Calculated properties

At the PBE+D3 level, monoclinic ordered Mg$_{0.5}$Zn$_{0.5}$Se (Cm) shows a hole eff. mass (directional harmonic avg.) of 0.356 m_e.
At the SevenNet-l3i5 (machine-learned potential) level, TiSnS4 (Imma) shows a volume per atom of 23 Å³/atom.
According to r²SCAN, α-pentatantalum trisilicide ((001) biaxial strain, ε = +1.6%) has a DOS within ~0.4 eV of E$_{F}$ of 0.355 states/eV per atom, an energy difference ΔE with respect to the unstrained lattice of 10.88 meV/atom and a mean in-plane normal stress in the tension-positive convention of 6.745 GPa.
According to GGA-PBE, hcp Co (P63/mmc) (started as P-3m1) has a magnetic moment per atom of 1.6 Bohr magnetons per atom. Experimentally, it has a saturation moment per atom of 1.72 μB (bulk).
At the SevenNet-l3i5+D3(BJ) (machine-learned potential) level, monoclinic Mg$_{2}$LaTaO$_{6}$ (C2/m) shows a bulk modulus K of 125 GPa.
According to LDA, monoclinic In$_{2}$GaYN$_{4}$ (Pm) (at 3 gigapascals) has an electron effective mass m* of 0.12 m_e.
According to r²SCAN, Mg2CdZn3O6 (Cm) has an a-axis lattice constant of 11.97 Å, a b-axis length of 3.306 Å, a lattice parameter c of 7.836 Å, a mass per unit volume of 5.010 g/cc, a mean NN distance of 1.984 Å and a lattice angle β of the conventional cell of 104.4 deg.
According to PET-MAD-S 1.6 (machine-learned potential), SrHfO3 (Imma) (-1% uniaxial strain along [100]) has an energy difference ΔE with respect to the unstrained lattice of 1.063 meV/atom and an axial stress under uniaxial loading (tensile positive) of -2.481 GPa.
According to r²SCAN, ZrTi2VSi4 (Pmmm) has a DOS within ~0.2 eV of E$_{F}$ of 0.504 states/eV per atom.
According to rigid-ion Morse (force field), orthorhombic-I zirconia (Pbca) has a volume per atom of 12 Å³/atom. Experimentally, ZrO2 (P21/c) has a volume of 11.88 Å³/atom (diffraction).
At the LDA level, cubic strontium titanate (relaxed from Pmmm) shows an E − E(Pm$\bar{3}$m) of 0.06 meV/atom.
At the r²SCAN level, D023 ZrAl3 (I4/mmm) (-1% biaxial strain in the (001) plane) shows a volume per atom of 17 Å³/atom. When unstrained ZrAl3 (I4/mmm) is measured, the volume is 17.28 Å³/atom (diffraction).
According to PET-MAD-S 1.6 (machine-learned potential), tetragonal BaMg$_{2}$Pb (P4/mmm) has a lowest q = 0 optical phonon frequency ν$_{opt}$ (minus sign if imaginary) of 72.52 cm⁻¹.
According to r²SCAN+rVV10, tetragonal hafnium germanate (HfGeO$_{4}$) (P$\bar{4}$m2) has an electron effective mass m* of 0.28 m_e.
According to MACE-MPA-0 (machine-learned potential), orthorhombic BaSrNbPbO$_{6}$ (Pmmm) (remark: without LO-TO splitting) has a highest optical phonon frequency at Γ of 668 cm⁻¹.
At the PW91 level, cubic yttrium trialuminide (YAl$_{3}$) (Fm$\bar{3}$m) shows a volume per atom of 20 Å³/atom.
At the GGA-PBE level, trigonal ZrSiC$_{2}$ (P3m1) (ε_[1$\bar{1}$00] = +2%, uniaxial) shows an a-axis lattice constant of 3.389 Å, a lattice parameter c of 11.08 Å, a mass per unit volume of 4.374 g/cc, a mean NN distance of 1.991 Å, a shortest center-to-vertex distance in the Si coordination polyhedron of 1.857 Å and a d$_{max}$ from Si to its first coordination shell of 2.050 Å.
At the HSE06@PBE level, orthorhombic Sr$_{3}$AlAs$_{3}$ (Cmce) (uniaxial ε_[100] = -4.5%, ε$_{⊥}$ = 0) shows a calculated E$_{g}$^dir of 1.627 eV.
According to r²SCAN, rhombohedral LiAsSe$_{2}$ (R$\bar{3}$m) (remark: doubtful) has a hole eff. mass (directional harmonic avg.) of 0.340 m_e.
According to rVV10, monoclinic MgZn$_{2}$O$_{3}$ (Cm) (50% unlike-species pairs, Cm ordering) (remark: doubtful: it includes the strain energy of another functional's geometry) has an energy relative to the Cm ordering with 44% unlike pairs of -0.481 meV/atom.
According to PET-OMat-S (machine-learned potential), La2FeAlO6 (R-3) (-0.8% biaxial strain in the (0001) plane) has a volume per atom of 11 Å³/atom.
At the GW (G0W0 from PBEsol) level, cubic GeTe (Fm-3m) shows a calculated energy band gap of 0.4 eV. When GeTe (amorphous) is measured, the optical gap is 0.5 eV (300 K, photon energy where absorption coefficient is 100 cm-1, optical absorption).
At the GGA-PBEsol level, tetragonal ZrGeN$_{2}$ (P4/mmm) shows a volume per atom of 12 Å³/atom.
According to PET-MAD-S 1.6+D3(BJ) (machine-learned potential), trigonal zinc germanium nitride (ZnGeN$_{2}$) (P3m1) has a volume per atom of 11 Å³/atom. In experiments on ZnGeN2 (Pna21), the volume is 11.40 Å³/atom (diffraction).
At the PET-MAD-S 1.6 (machine-learned potential) level, tetragonal MgPbS$_{2}$ (P4/mmm) (remark: without LO-TO splitting) shows a highest optical phonon frequency at Γ of 196 cm⁻¹.
According to PET-OMAD-S (machine-learned potential), IrCuAl4 (P4/mmm) has a Voigt–Reuss–Hill shear modulus of 51.75 GPa, a Young's modulus (Voigt–Reuss–Hill average) of 135.5 GPa, a second-order elastic constant C$_{11}$ of 198.6 GPa, a second-order elastic constant C$_{12}$ of 47.73 GPa, a second-order elastic constant C$_{13}$ of 90.47 GPa and a second-order elastic constant C$_{33}$ of 222.7 GPa.
At the SCAN level, rocksalt tin selenide (Fm$\bar{3}$m) (remark: doubtful: it includes the strain energy of another functional's geometry) shows a formation energy from the elements of -0.4 eV/atom. Experimentally, SnSe (Pnma) has a formation enthalpy of -88.7 kJ/mol (298.15 K).
According to SevenNet-0 (machine-learned potential), trigonal LaYLu$_{2}$O$_{6}$ (P$\bar{3}$m1) has a volume per atom of 16 Å³/atom.
At the GGA-PBEsol level, alpha-HScO$_{2}$ (remark: doubtful) shows an electron effective mass m* of 2.08 m_e.
At the GGA-PBEsol level, tetragonal LiNaO (P4/nmm) shows a volume per atom of 10 Å³/atom.
At the LDA level, trigonal germanium carbide (GeC) (P3m1) (under biaxial strain of -4.5% in the (0001) plane, other dimensions fixed) shows a calculated energy band gap of 1.6 eV.
At the RPBE level, orthorhombic ZrTa$_{2}$MoSi$_{8}$ (C222) shows a DOS within ~0.4 eV of E$_{F}$ of 0.369 states/eV per atom.